First-principles data

Formula & Space group & Case & measured & Method & Remark & Result \\
\hline
S & P3221 & at 3 GPa & - & revPBE+D3 & - & CBM effective mass 0.89 m_0 \\
CuO & P42/mmc & +2.4% uniaxial strain along [001] & unstrained CuO (C2/c): volume = 9.85 Å³/atom (diffraction) & LAK & - & atomic volume 11 Å3/atom \\
hexagonal La2O2S & P-3m1 & under +2.25% shear between [11-20] and [1-100] & - & MACE-MPA-0 (machine-learned potential) & - & energy relative to the unstrained structure 1.226 meV per atom; shearing stress (τ) 0.878 GPa \\
VZn2Al & P4/mmm & -3% biaxial strain parallel to (100) & - & DFT-LDA & without LO-TO splitting & highest Γ-point phonon frequency 376 cm^-1 \\
BiIn2SbTe6 & R3m & - & - & PBE+D3(BJ) & - & cell length a 4.311 Å; c 58.59 Å; mass density 7.005 g/cm^3; mean nearest-neighbour distance 2.996 Å; minimum first-shell coordination distance d_min of In 2.910 Å; first-shell In bond distance (max.) 3.114 Å \\
In7GaAs6Sb2 & Pm & - & - & PET-OMat-S (machine-learned potential) & - & bulk modulus K 45 GPa \\
NbWC & P3m1 & +0.5% [11-20] uniaxial strain & - & GGA-PBEsol & - & average lateral strain -0.113 % \\
Cd8S7Se & P3m1 & - & - & HSE06+D3(BJ) & - & calculated minimum vertical band gap 1.877 eV \\
SrBiSi2 & P4/mmm & at 0.5 GPa & - & r²SCAN & - & near-Fermi-level density of states (DOS, window half-width ≈ 0.2 eV) 0.605 states/eV per atom \\
InAlS3 & R3c & under +3% shear between [11-20] and [0001] & - & GGA-PBE & - & mean nearest-neighbour distance 2.439 Å; minimum first-shell coordination distance d_min of S 2.396 Å; first-shell S bond distance (max.) 2.751 Å \\
Nb3VSe6 & P6322 & +2.25% [1-100] uniaxial strain & - & GGA-PBEsol & - & average lateral strain -0.527 % \\
TiMoN2 & R-3m & - & - & GGA-PBEsol & - & atomic volume 10 Å3/atom \\
GdV2Ge2 & I4/mmm & - & - & r²SCAN & - & near-Fermi-level density of states (DOS, window half-width ≈ 0.2 eV) 0.365 states/eV per atom; spin polarization P close to the Fermi level 21.26 %; maximum local spin moment 6.864 Bohr magnetons \\
Zr2SnPtSe8 & - & 2D sheet & - & PW91 & - & ionization potential 5.4 eV \\
KLi6BiO6 & R-3m & - & - & mBJ & - & CBM effective mass 0.68 m_0 \\
Mg3B2O6 & Pnnm & +1.5% biaxial strain in the (010) plane, other dimensions held & - & GGA-PBEsol & - & mean nearest-neighbour distance 1.580 Å; minimum first-shell coordination distance d_min of Mg 2.071 Å; first-shell Mg bond distance (max.) 2.199 Å \\
Co4GeSi3 & P21 & +2.4% [010] uniaxial strain & - & r²SCAN & - & first-shell Co bond distance (max.) 2.437 Å; average lateral strain -0.826 % \\
Al2PSb & P3m1 & - & - & PBE+D4 & without LO-TO splitting & highest Γ-point phonon frequency 421 cm^-1 \\
Nb5MoC3B3 & P3m1 & at 2.5 GPa & - & r²SCAN & - & near-Fermi-level density of states (DOS, window half-width ≈ 0.4 eV) 0.413 states/eV per atom \\
Ba2ScNbO6 & P4/mmm & P4/mmm chemical order, 33% hetero-pairs & - & GLLB-SC & - & calculated Eg 2.2 eV \\
AsPSe3 & C2/m & - & - & PBE+D3(BJ) & - & Hill shear modulus 27.29 GPa; Young's modulus (Voigt–Reuss–Hill average) 64.65 GPa; Poisson's ratio (Voigt–Reuss–Hill average) 0.184 \\
CoAg & Cmmm & - & - & r²SCAN & - & magnetic moment per atom 1.0 μ_B/atom \\
In5Sn & R32 & +1% biaxial strain parallel to (0001) & - & PBE+SOC & doubtful: the k-mesh, or the interpolation on it, may be too coarse & near-Fermi-level density of states (DOS, window half-width ≈ 0.2 eV) 0.520 states/eV per atom \\
bcc Au & - & - & - & r²SCAN & - & near-Fermi-level density of states (DOS, window half-width ≈ 0.2 eV) 0.273 states/eV per atom; mean magnitude of the group velocity on the Fermi surface 14.65 10⁵ m/s; elastic stiffness c11 147.5 GPa; elastic stiffness c12 157.4 GPa; elastic stiffness c44 56.40 GPa \\
W2Fe4ZnSn & R-3m & spins alternating (10-10) planes & - & vdW-DF2 & - & near-Fermi-level density of states (DOS, window half-width ≈ 0.4 eV) 0.613 states/eV per atom; maximum local spin moment 1.207 Bohr magnetons \\
Ge3C & P3m1 & - & - & GGA-PBE & - & cell length a 3.639 Å; c 6.172 Å; mass density 5.392 g/cm^3; mean nearest-neighbour distance 2.146 Å; minimum first-shell coordination distance d_min of Ge 2.021 Å; first-shell Ge bond distance (max.) 2.486 Å \\
HgMnSSe & R3m & - & - & GGA-PBEsol & - & near-Fermi-level density of states (DOS, window half-width ≈ 0.4 eV) 0.434 states/eV per atom; maximum local spin moment 2.467 Bohr magnetons \\
KCl & - & - & bulk modulus = 17.35 GPa (295 K, isothermal) & SevenNet-0 (machine-learned potential) & - & bulk modulus K 13 GPa \\
rock-salt PbSe & - & - & volume = 28.45 Å³/atom (120 K, diffraction) & r²SCAN & - & atomic volume 29 Å3/atom \\
AlVTe4 & I-4 & - & - & GGA-PBEsol & without LO-TO splitting & highest Γ-point phonon frequency 318 cm^-1 \\
HgSO4 & F-43m & - & HgSO4 (Pmn21): volume = 12.59 Å³/atom (diffraction) & PBE+D3(BJ) & - & atomic volume 26 Å3/atom \\
Sn4C3Ge & P3m1 & +0.75% biaxial strain in the (11-20) plane & - & GGA-PBEsol & - & cell length a 3.683 Å; c 12.78 Å; mass density 6.498 g/cm^3; mean nearest-neighbour distance 2.248 Å; minimum first-shell coordination distance d_min of C 2.192 Å; first-shell C bond distance (max.) 2.235 Å \\